With r²SCAN, we obtain for SnGe4O9 in C2, monoclinic a density ρ of 5.13 g cm⁻³, a formation energy with respect to competing phases of 73 meV atom⁻¹ and an atomization energy per atom of 4.86 eV/atom.
Calculations on Cu2CdGeSeS3 in Cm with r²SCAN yield an average volume per atom of 20.5 Å3/atom.
Calculations on the (11-20) surface of HP-Bi2O3 in P31c with r²SCAN+rVV10 yield a γ_surf of 0.70 J/m².
Calculations on GeSiO4 in P3_121, trigonal (temperature: 300, grain: 20) with r²SCAN yield a lattice thermal conductivity κL in the c direction at 300 K from the phonon BTE with the r2SCAN functional of 9.66 W m⁻¹ K⁻¹.
Calculations on Bi2FeO6 in P-1, triclinic with HSE yield a calculated minimum direct band gap of 2.09 eV.
Calculations on Ag2ZnIn2S5 in Cm, monoclinic with r²SCAN yield a K0 of 62 GPa.
Calculations on Sc4Sb3Se in Cmmm, orthorhombic with r²SCAN+rVV10 yield a G of 47 GPa and a Young's modulus of 116 GPa.
Calculations on AgMg2InSe4 in Cm with r²SCAN yield a density ρ of 4.49 g cm⁻³, a formation energy with respect to competing phases of 26 meV atom⁻¹ and an atomization energy per atom of 3.33 eV/atom.
With HSE06, on the structure from r²SCAN+U, of the electrons alone, at long wavelengths, we obtain for Na4CoO3 in Cc, monoclinic a birefringence of 0.020 and a RI of 1.704.
With r²SCAN, we obtain for Sc4TaRu5(215) in P4/mmm, tetragonal a vacuum work function of 3.68 eV.
Calculations on SrZn2O3 in Immm, orthorhombic (carriers: electrons) with HSE06 with spin-orbit coupling where it matters, over all directions yield a me* of 0.32 m_e.
Calculations on CaCu3O4 in Pm-3n, cubic (temperature: 300) with HSE yield a proportion of heat-carrying phonon scattering due to 4-phonon interactions at 300 K (Peierls-Boltzmann equation, HSE06 hybrid functional) of 4.0 % and a phonon mean free path at 50% cumulative lattice thermal conductivity at 300 K (BTE, HSE06) of 49.1 nm.
Calculations on Ca2GaSnN in P2_1/m, monoclinic with HSE yield a density ρ of 4.16 g cm⁻³ and a formation energy with respect to competing phases of 45 meV atom⁻¹.
Calculations on Hf5BN4 in R-3m with r²SCAN yield a density ρ of 13.20 g cm⁻³, a formation energy with respect to competing phases of 68 meV atom⁻¹, an atomization energy per atom of 7.36 eV/atom and a density of states at the Fermi energy of 0.27 per eV per atom.
With HSE, we obtain for CdTe in R3m a calculated minimum direct band gap of 1.52 eV, a density ρ of 5.64 g cm⁻³ and a formation energy with respect to competing phases of -355 meV atom⁻¹. Experiment gives CdTe (cubic, F-43m) a density of 5.86 g/cm³. Experiment gives CdTe (sphalerite, F-43m) a band gap of 1.5 eV (at Γ).
With PBEsol, with HSE06's band energies, we obtain for HgBeSe2 in I-42d, tetragonal a product of the hole mobility and the 3/2 power of the relative DOS effective mass of 36 cm2/V·s and an ab-plane hole mobility μh for tetragonal, trigonal or hexagonal symmetry of 50 cm2/V·s.
Calculations on In3SnO6 in R-3, rhombohedral with GGA-PBEsol yield an intrinsic resistivity at 300 K of 15.3 μΩ-cm.
Calculations on Ca16Zr9Ta7O41N7 in P1, triclinic with r²SCAN yield a G of 96 GPa and a Young's modulus of 242 GPa.
Calculations on SrCa4O5 in I4/m, tetragonal (carriers: electrons) with PBEsol, with HSE06's band energies yield an acoustic-phonon resistivity share ρac/ρ for electrons (nearest 5%) of 5 % and a DOS effective mass m*d of electrons with HSE06 band energies of 1.16 m_e.
Calculations on TlDy3Te2 in C2/m, monoclinic with r²SCAN yield an average volume per atom of 29.6 Å3/atom.
With r²SCAN, we obtain for Sc6MgNi2 in Immm a net magnetization of 0.00 μB per atom.
Calculations on AlGeTe3 in P-31m, trigonal with Boltzmann equation in r²SCAN+rVV10 yield a relative coherence contribution to the lattice thermal conductivity at 300 K (BTE, r2SCAN) of 3.85 %, a highest-to-lowest directional ratio of lattice thermal conductivity κl at 300 K obtained by solving the BTE with r2SCAN force constants of 4.81, a lowest directional κL at 300 K (r2SCAN+vdW) of 1.06 W m⁻¹ K⁻¹, a mean phonon Γ/ω (r2SCAN+vdW, 300 K) of 2.4 % and a r2SCAN BTE lattice thermal conductivity at 300 K, averaged over x, y and z of 3.75 W m⁻¹ K⁻¹.
With r²SCAN, we obtain for M'-DyTaO4(010) (remark: 4f levels left out) an E_vac − E_VBM of 7.88 eV.
Calculations on V2NiGa in F-43m, cubic with r²SCAN yield an average volume per atom of 13.2 Å3/atom.
Calculations on TeF4 in P2_12_12_1, orthorhombic with r²SCAN+D4 yield a net magnetization of 0.00 μB per atom.
Calculations on InAlTe3 in Cc with a thermal average over PBEsol's bands (fitted to HSE06's, with spin-orbit coupling) yield an electron conductivity effective mass (HSE06) of 0.320 m_e and a HSE06 hole conductivity mass m*_cond of 0.591 m_e.
Calculations on YOs2SiC in Cmcm with the Boltzmann equation for a metal (r²SCAN, scaled by Ziman's formula, with PBEsol's spin-orbit correction) yield a phonon-limited resistivity at 77 K from the Ziman formula (r2SCAN, including any spin-orbit correction) of 7.17 μΩ-cm.
Calculations on Ga4GeSb2Se in I-42m with strained cells' stresses (r²SCAN+rVV10) yield a P-wave modulus M as provided to AMSET of 104 GPa.
Calculations on CrB-type ZrAl in Cmcm, orthorhombic with r²SCAN+rVV10 yield a hyperbolic bandwidth of 0.00 eV, a chroma of 3, a L* of 74, a colour coordinate a* of 2, a colour coordinate b* of 2 and a lowest plasma energy ħω_p over all polarisations of 3.31 eV.
With the Boltzmann equation for a metal (on r²SCAN's electron-phonon coupling, with PBEsol's spin-orbit correction), we obtain for ScPtAl in Pnma, orthorhombic a r2SCAN electron mean free path at 300 K, including any spin-orbit correction of 6.5 nm, a phonon contribution to the electrical resistivity at 300 K at the r2SCAN level, with any spin-orbit coupling (SOC) correction included of 34.42 μΩ-cm, a r2SCAN square-wire resistivity ρ (w = 8 nm, T = 300 K, any SOC correction included) of 40.5 μΩ-cm, a τ_Drude(300 K) of 12.6 fs, a ratio of worst-direction to best-direction resistivity in r2SCAN, after any SOC correction of 2.90 and a r2SCAN electron-phonon resistivity at 300 K in the lowest-resistivity direction, including any SOC correction of 26.77 μΩ-cm.
With r²SCAN, we obtain for ZrCu2Zn in Fm-3m a λep⟨(ħω)²⟩ in r²SCAN, including any correction for spin–orbit coupling of 74 meV² and an α²F-weighted log-average phonon energy from r2SCAN, including any correction for SOC of 11.1 meV.
With r²SCAN, we obtain for Hf2Pd in I4/mmm, tetragonal an average volume per atom of 19.3 Å3/atom. Experimentally, it has a volume of 19.48 Å³/atom (diffraction).